Computed values

[LDA] CsAg2TlSe2 in P-3m1: cell volume per atom = 26.5 Å^3/atom
[rVV10] TaMo3S8 in Imm2: cell volume per atom = 18.9 Å^3/atom
[LDA] rhombohedral graphite (C) in R-3m, at 2 GPa: cell volume per atom = 8.0 Å^3/atom [measured: C (R-3m) at ambient pressure: volume = 8.74 Å³/atom (diffraction)]
[MACE-MPA-0 (machine-learned potential)] CaIn5O8 in F-43m: cell volume per atom = 14.8 Å^3/atom
[MACE-MPA-0 (machine-learned potential)] ErZrCo2 in Fm-3m, (110)-plane biaxial strain: -3%: cell volume per atom = 16.7 Å^3/atom
[PET-OMAD-S (machine-learned potential)] Ta3W3Ti2 in Immm, at a pressure of 4 GPa: cell volume per atom = 16.1 Å^3/atom
[r2SCAN] Cu2CdGeTe4 in C2: cell volume per atom = 28.8 Å^3/atom
[PBEsol] AuIn2SnBi in P3m1: cell volume per atom = 26.7 Å^3/atom
[r2SCAN] Mg2Hg2SeTe3 in R3m: cell volume per atom = 33.0 Å^3/atom
[PBEsol] Al2NP in R3m, at 4 GPa: cell volume per atom = 14.4 Å^3/atom
[PBEsol] NaMg3CdP3 in Pmm2: cell volume per atom = 22.4 Å^3/atom
[SG4] UWN4 in P4/mmm: cell volume per atom = 10.7 Å^3/atom